## YAuBi2(100) [P4/nmm], slab thickness = 9.2 Å
HSEsol results
remark: doubtful: it includes the strain energy of another functional's geometry
E_surf: 0.79 J m-2

## TiNbCN [C2/m], (100) surface, 8.7 Å film
PBEsol results
WF: 3.33 eV

## Ge2Si2C(100) [Imm2], slab thickness = 7.1 Å
r²SCAN results
remark: doubtful: the cells may differ in a second way, such as a distortion that only some of them made, so their differences needn't come from the stated change
DOS within ~0.2 eV of E_F: 0.220 states/eV per atom

## MgPb3S3Se [Cm]
r²SCAN results
average volume per atom: 25.2 Å3/atom

## Fr4AuBr3 [Cmmm], point defect Zn_{Au}, 1 out of 4
r2SCAN+D3(BJ)-ATM results
remark: doubtful: it includes the strain energy of another functional's geometry
substitutional energy: 1.83 eV

## Ba2Pd6GaAs(10-10) [R-3m], slab thickness = 7.6 Å
PBEsol results
DOS within ~0.2 eV of E_F: 0.296 states/eV per atom

## CuIn2Sb2 [P21/c]
PET-OMAD-S (machine-learned potential) results
bulk elastic modulus: 54 GPa

## CaMgLa2(110) [P4mm], slab thickness = 10.4 Å
LDA results
DOS within ~0.2 eV of E_F: 1.243 states/eV per atom

## HfNbO4 [P-421m], neutral point defect V_{O} (next to 2 Hf and 1 Nb), 24-atom supercell, referenced to the pure elements
MACE-MPA-0 (machine-learned potential) results
formation enthalpy: 6.19 eV

## SrAg3Ga2 [C2/m], (110) surface, 12.4 Å film
r²SCAN results
E_surf: 0.90 J m-2

## Co2Ni7(11-20) [P-31m], slab thickness = 8.5 Å
r²SCAN results
avg. NN distance r_NN: 2.400 Å
slab thickness d between the centres of the outermost atoms: 7.605 Å
smallest interatomic separation: 2.379 Å

## Sc4PdZnGa2(11-20) [R-3m], slab thickness = 7.0 Å
HSE06 results
calculated band gap E_g: 0.00 eV

## stannite-type Cu2HgSnTe4, point defect Ge_{Sn}, 1 out of 4
LDA results
remark: doubtful: it includes the strain energy of another functional's geometry
substitutional energy: 0.29 eV

## WTi2SiC4 [P3m1], point defect Cr_{W}, 1 out of 4
PBEsol results
remark: doubtful: the average over energy may be far from the value at the Fermi level itself, and can even change the other way
DOS within ~0.4 eV of E_F: 0.281 states/eV per atom
spin polarization ratio near the Fermi energy: 9.19 %

## scandium(III) selenide [P-3m1], 2D form, N = 3 layers
HSE06+D3 results
electron affinity: 4.74 eV

## SmCuO2 [R-3m], (11-20) surface, 3.6 Å film
N12 results
E_surf: 0.64 J m-2

## Sr3Pt7Au2 [C2/m], Ag substituting for Au, 1 in 6
PBEsol results
DOS within ~0.4 eV of E_F: 0.521 states/eV per atom

## Ag8Sn3 [C2/m], point defect Sb_{Sn} (next to 11 Ag and 1 Sn), 1 out of 9
PBEsol results
substitutional energy: 0.27 eV

## IrPTe [P213], (001) surface, 15.1 Å film
r²SCAN results
calculated band gap E_g: 0.50 eV

## manganese diboride [P6/mmm]
MGGAC results
DOS within ~0.4 eV of E_F: 0.122 states/eV per atom
largest atomic spin magnetic moment: 3.036 μB
observed: ordered moment 2.6 μB (powder, for Mn, neutron diffraction)

## CuIn6Sb2(10-10) [P-62m], slab thickness = 20.4 Å
r²SCAN results
avg. NN distance r_NN: 2.887 Å
slab thickness d between the centres of the outermost atoms: 18.25 Å
smallest interatomic separation: 2.773 Å

## Ga6Se5S [P3m1], neutral Se interstitial, 36-atom cell
r2SCAN+D3(BJ) results
max. displacement of host atoms: 0.733 Å

## Fe2PtPd(110) [P4/mmm], slab thickness = 3.8 Å
PBEsol+SOC results
magnetic moment per atom: 1.74 μ_B/atom

## SrGd2Al2O7 [I4/mmm], neutral point defect V_{Sr}, calculated in a cell of 48 atoms
PBEsol results
total spin moment m_s of the cell: 54 μB
largest atomic spin magnetic moment: 6.845 μB